Calculated properties

| Crystal | Space group | System | measured | Functional | V/N [Å³/atom] |
|---|---|---|---|---|---|
| silver manganese aluminum fluoride (Ag2MnAlF7) | Ima2, orthorhombic | - | - | PBE+U | 14 |
| Si11GeN16 | P1, triclinic | - | - | PBEsol | 11 |
| CaFCl | P4/nmm | -1.5% biaxial strain in the (001) plane | unstrained CaFCl (P4/nmm): volume = 17.23 Å³/atom (diffraction) | optB88-vdW | 17 |
| gallium aluminum phosphide (GaAlP2) | Cm, monoclinic | - | - | MACE-MPA-0 (machine-learned potential) | 21 |
| SnSi4C5 | P3m1, trigonal | external pressure of 3 GPa | - | PBE | 11 |
| barium tin titanium oxide (Ba2SnTiO6) | P4/mmm, tetragonal | ε_[100] = +1%, uniaxial | - | rigid-ion Morse (force field) | 13 |
| HfMn intermetallic | Pm-3m, cubic | - | - | MACE-MPA-0 (machine-learned potential) | 16 |
| cubic strontium stannate | Pm-3m, cubic | - | SrSnO3 (Pnma): volume = 13.07 Å³/atom (diffraction) | PW91 | 14 |
| yttrium barium copper oxide (YBa2Cu3O7) | Pmmm, orthorhombic | +1% (001) biaxial strain | unstrained YBa2Cu3O7 (Pmmm): volume = 13.25 Å³/atom (diffraction) | r2SCAN | 13 |
| NaCl-type cadmium telluride | - | +0.5% (001) biaxial strain | unstrained CdTe (F-43m): volume = 34.01 Å³/atom (diffraction) | PBEsol | 27 |
| Mg2Zn3O5 | Imm2 | +0.5% biaxial strain in the (010) plane | - | rigid-ion Morse (force field) | 12 |
| rock-salt titanium monocarbide | - | - | volume = 10.13 Å³/atom (diffraction) | PBE | 10 |